Computed values

- monoclinic Al3GaN4 (Pm, No. 6), -2% biaxial strain in the (010) plane: HSE06@PBE calculated bandgap energy 5.05 eV [observed: Al0.75Ga0.25N (alloy, wurtzite, P63mc): band gap 5.25 eV (film, 300 K, deep-UV photoluminescence)]
- LaLuTa2O8 (C2): HSE06@PBE calculated bandgap energy 5.90 eV
- monoclinic NbTa3C4 (P2/c, No. 13): PBEsol calculated bandgap energy 0.00 eV
- tetragonal AlInPt6 (P4/mmm, No. 123), at 1.5 GPa: PBE calculated bandgap energy 0.00 eV
- hexagonal LuH2Cl (P6/mmm, No. 191): PBE0 calculated bandgap energy 1.64 eV
- vacancy-ordered double perovskite rubidium hexachlorotitanate (Fm-3m, No. 225): HSE06 calculated bandgap energy 3.48 eV
- GeO2 (P6422): HSE06@PBE calculated bandgap energy 4.85 eV [observed: GeO2 (amorphous): optical gap 5.63 eV]
- K2TaVO6 (Amm2), -1.5% biaxial strain in the (001) plane: HSE06 calculated bandgap energy 3.42 eV
- GeBi2Te4, sheet: revPBE calculated bandgap energy 0.38 eV
- cubic SrRuO3 (Pm-3m), at 10 GPa: HSE06 calculated bandgap energy 0.00 eV [observed: SrRuO3 (Pnma) at ambient pressure: band gap 0 eV (a metal, no gap)]
- orthorhombic InSbS4 (Cmmm, No. 65), on the lattice of InSbSe4: r²SCAN calculated bandgap energy 0.00 eV
- MgZnGe2O6 (C2/c): PBE calculated bandgap energy 2.47 eV
- rhombohedral GaAl3S6 (R3, No. 146), +2.25% uniaxial strain along [0001]: SCAN calculated bandgap energy 2.08 eV
- orthorhombic Mo2TaZr2Hf (Imm2, No. 44), -1.5% biaxial strain in the (001) plane: PBEsol calculated bandgap energy 0.00 eV
- ScHO2 (Cmc21), at 6 GPa: GW (G0W0 from PBE) calculated bandgap energy 6.82 eV
- tetragonal CoMnHf2 (I4mm, No. 107): PBE calculated bandgap energy 0.00 eV
- orthorhombic TaTiGe4 (F222, No. 22): LDA calculated bandgap energy 0.00 eV
- M-yttrium tantalate (C2/c, No. 15): PBE calculated bandgap energy 4.07 eV [observed: optical gap 5.0 eV (single crystal, absorption edge from Tauc plots of polarized transmittance)]
- monoclinic TiZrHf2S8 (P2/m, No. 10), +4.5% uniaxial strain along [010], other dimensions held: HSE06 calculated bandgap energy 1.24 eV
- orthorhombic Pb2SbNbO6 (Amm2, No. 38): r²SCAN calculated bandgap energy 1.73 eV
- layered hexagonal aluminum nitride: PBEsol calculated bandgap energy 3.19 eV [observed: AlN (adamantine, P63mc): band gap 6.2 eV (300 K)]
- hexagonal zinc selenide (ZnSe) (P63mc, No. 186), on the lattice of ZnS: HSE06@PBE calculated bandgap energy 2.90 eV [observed: unstrained ZnSe (cubic, F-43m): band gap 2.67 eV (300 K)]
- trigonal MoWSe3Te (P3m1, No. 156): HSE06@PBE calculated bandgap energy 1.06 eV
- cubic cesium chloride (CsCl) (Pm-3m, No. 221), -4.5% biaxial strain in the (110) plane, other dimensions held: LDA calculated bandgap energy 4.69 eV [observed: unstrained CsCl (Pm-3m): band gap 8.0 eV]